LiLaZn<sub>4</sub>Ge<sub>4</sub> (space group P4mm, tetragonal), +1.5% uniaxial strain parallel to [110]
functional: PBEsol
density of states within about 0.2 eV of the Fermi level: 0.192 states/eV per atom
energy relative to the unstrained cell: 0.313 meV/atom
uniaxial stress, positive in tension: 0.852 GPa

MgGa<sub>2</sub>GeN<sub>4</sub> (space group I-4, tetragonal), (001) in-plane biaxial strain of +1.5%, no out-of-plane cell relaxation
functional: PET-OMat-S (machine-learned potential)
energy relative to the unstrained cell: 5.619 meV/atom
mean in-plane stress, positive in tension: 4.889 GPa

ordered W<sub>0.5</sub>Mo<sub>0.5</sub>S<sub>1.5</sub>Te<sub>0.5</sub> (space group Imm2, orthorhombic)
functional: PBE+D3(BJ)
longest distance from Mo to its first shell of neighbours: 2.419 Å

In3GaAl2N6 (space group Cm), -2% uniaxial strain along [100]
functional: PBEsol
longest distance from N to its first shell of neighbours: 2.175 Å
mean transverse strain: 0.553 %

In<sub>2</sub>Ga<sub>3</sub>AlN<sub>6</sub> (space group Cm, monoclinic)
functional: GFN1-xTB (tight binding)
volume: 14.2 Å³/atom

ZrFe<sub>6</sub>Ge<sub>6</sub> (space group P6/mmm, hexagonal), shear strain of +4.5% between the [1-100] and [11-20] directions
functional: PBE
density of states within about 0.4 eV of the Fermi level: 0.859 states/eV per atom
spin polarisation near the Fermi level: -22.51 %
largest spin moment on one atom: 1.946 μB
energy relative to the unstrained cell: 5.580 meV/atom
shear stress: 2.985 GPa
experiment: unstrained ZrFe6Ge6 (P6/mmm): ordered moment 1.96 μB (for Fe, 2 K, powder neutron diffraction)

HfNbRe2 (space group C2/m)
functional: r2SCAN
formation energy: -0.19 eV/atom

Li<sub>2</sub>SnWO<sub>6</sub> (space group P4/m, tetragonal), P = 2.5 GPa
functional: PBEsol
electron effective mass: 0.41 m_e

MnVP<sub>2</sub> (space group P-3m1, trigonal)
functional: SevenNet-0 (machine-learned potential)
remark: doubtful: it relaxed to a cell whose proportions differ from the given one's by over 8%
shear modulus (Hill average): 63.27 GPa
Young's modulus (Hill average): 165.8 GPa
elastic constant C11: 186.9 GPa
elastic constant C12: 120.7 GPa
elastic constant C13: 111.8 GPa
elastic constant C33: 255.1 GPa

ordered Sn<sub>0.5</sub>Ge<sub>0.5</sub>Te (space group P4/mmm, tetragonal)
functional: LDA
volume: 28.1 Å³/atom

ordered Hf<sub>0.5</sub>Zr<sub>0.5</sub>Se<sub>2</sub> (space group R-3m, rhombohedral), P = 6 GPa
functional: PBEsol
volume: 19.7 Å³/atom

ordered PbS<sub>0.5</sub>Se<sub>0.5</sub>, free-standing 2D crystal, uniaxially strained in-plane by -1%, normal to a shortest lattice vector
functional: PBE
remark: doubtful
ionization potential: 4.39 eV

CdSnP<sub>2</sub> (space group I-42d, tetragonal), lattice parameters set to ZnSnP<sub>2</sub> values
functional: PBEsol
remark: without LO-TO splitting
highest zone-center phonon: 394 cm-1

In<sub>2</sub>AlSb<sub>3</sub> (space group P3m1, trigonal), lattice parameters set to Ga<sub>2</sub>AlSb<sub>3</sub> values
functional: PET-MAD-S 1.6 (machine-learned potential)
lowest optical phonon at the zone centre (negative if imaginary): 15.62 cm⁻¹

ordered K<sub>0.5</sub>Rb<sub>0.5</sub>BiF<sub>4</sub> (space group P2/m, monoclinic)
functional: r2SCAN
remark: doubtful
electron effective mass: 1.34 m_e

YPbPS (space group P4/mmm, tetragonal)
functional: vdW-DF-cx
bulk modulus: 76 GPa